Simulation summary

HISS gives ordered In0.5Ga0.5As0.5P0.5 (P-4m2) (+1.5% uniaxial strain parallel to [001]) an atomic volume of 23.9 Å³ per atom.
r2SCAN predicts that Sr6S5Te (C2/m) has an atomic volume of 29.2 Å³ per atom.
SevenNet-l3i5 (machine-learned potential) predicts that KNa2CuO2 (I4/mmm) has an atomic volume of 17.2 Å³ per atom.
r2SCAN+SOC predicts that A15 V3Au (Pm-3n) (biaxially strained by +2.4% in the (001) plane) has an atomic volume of 14.6 Å³ per atom. Experiment gives unstrained V3Au (Pm-3m) a volume of 15.57 Å³/atom (diffraction).